Calculated properties

[BLYP] cubic GaN, (110) surface plane, 9.7 Å thick film: calculated minimum direct energy gap = 1.544 eV; vs experimental value: bulk GaN (zincblende, F-43m): band gap = 3.3 eV (0 K, direct)
[HSE03] monoclinic SnGe₂Te₃ (Cm), (010) surface plane, 8.5 Å thick film: calculated minimum direct energy gap = 0.830 eV
[PBEsol] AlBN₂, (11-20) film, thickness: approx. 7 Å, indexing: ordered cell: calculated minimum direct energy gap = 2.502 eV
[PBEsol] orthorhombic Mg₆SiSn₂ (Immm), (001) surface plane, 14.0 Å thick film (remark: doubtful: the gap is so narrow that the bands may be crossed or inverted): calculated minimum direct energy gap = 0.111 eV
[r²SCAN+D3(BJ)] monoclinic Hf₂Se₃S₃ (Pm), sheet, 2-layer: calculated minimum direct energy gap = 0.479 eV
[HSE06] HfSiC₂, (11-20) film, thickness: approx. 10 Å, indexing: ordered cell: calculated minimum direct energy gap = 1.680 eV
[HSE06] tetragonal GaAl₂As₃ (I-4m2), (100) surface plane, 4.0 Å thick film: calculated minimum direct energy gap = 2.575 eV
[PBEsol] monoclinic Ge₂STe (Cm), (010) surface plane, 17.9 Å thick film (remark: doubtful: the cells may differ in a second way, such as a distortion that only some of them made, so their differences needn't come from the stated change): calculated minimum direct energy gap = 0.557 eV
[PBEsol] tetragonal MgLiN (P4₂/mmc), (101) surface plane, 5.8 Å thick film: calculated minimum direct energy gap = 1.123 eV; vs experimental value: bulk MgLiN (alloy, Fm-3m): band gap = 3.2 eV (photoacoustic spectroscopy)
[HSE06] rhombohedral Sc₂Se₂Te (R-3m): calculated minimum direct energy gap = 2.348 eV
[HSE06@PBE] rhombohedral CdCl₂ (R-3m), sheet, 3-layer: calculated minimum direct energy gap = 5.005 eV; vs experimental value: bulk CdCl2 (R-3m): band gap = 6.4 eV (single crystal, near-normal-incidence reflectance)
[vdW-DF-C09] 3R-MoSe2 (R3m), sheet, 1 layer: calculated minimum direct energy gap = 1.571 eV; vs experimental value: bulk MoSe2 (2H, P63/mmc): smallest direct gap = 1.69 eV (single crystal, 77 K, A exciton series limit, E perpendicular to c, exciton absorption series)
[PBE0@PBE] orthorhombic GaInAlPSb₂ (C222₁), (110) surface plane, 11.5 Å thick film: calculated minimum direct energy gap = 1.938 eV
[WC] TlAlPAs (P3m1), (11-20) surface, 8.2 Å film: calculated minimum direct energy gap = 1.076 eV
[HSEsol] zincblende AlP, (110) surface plane, 9.7 Å thick film: calculated minimum direct energy gap = 1.977 eV; vs experimental value: bulk AlP (cubic, F-43m): smallest direct gap = 3.6 eV (4.2 K, at Γ point)
[HSE06@PBE] zincblende GaAs, (110) surface plane, 8.0 Å thick film: calculated minimum direct energy gap = 1.875 eV; vs experimental value: bulk GaAs (F-43m): band gap = 1.4 eV (300 K)
[r2SCAN] alpha-GeSe (Pnma), sheet, 4 layers: calculated minimum direct energy gap = 1.138 eV; vs experimental value: GeSe (Pnma): smallest direct gap = 1.52 eV (nanostructure, 4 layers, diffuse reflectance)
[HSE06] trigonal ScGe₂SbS₅ (P3m1): calculated minimum direct energy gap = 1.076 eV
[PBE+D3(BJ)] 3R-MoS₂ (R3m), sheet, 4-layer: calculated minimum direct energy gap = 1.545 eV
[HSE06] rhombohedral HfBaN₂ (R3m): calculated minimum direct energy gap = 3.276 eV; vs experimental value: HfBaN2 (P4/nmm): smallest direct gap = 2.18 eV (298 K, diffuse reflectance)
[HSE06@PBE] orthorhombic InBr (Cmcm), sheet, 3-layer: calculated minimum direct energy gap = 2.072 eV; vs experimental value: bulk InBr (Cmcm): smallest direct gap = 2.33 eV (2 K, polarised reflection)
[r2SCAN] Rb2SiBrI5 (I4mm), (100) surface, 3.9 Å film: calculated minimum direct energy gap = 1.355 eV
[r2SCAN] antifluorite K₂S: calculated minimum direct energy gap = 2.948 eV
[HSE06@PBE] zincblende AlN, (110) surface plane, 7.7 Å thick film: calculated minimum direct energy gap = 4.041 eV; vs experimental value: AlN (F-43m): smallest direct gap = 5.93 eV (film, spectroscopic ellipsometry)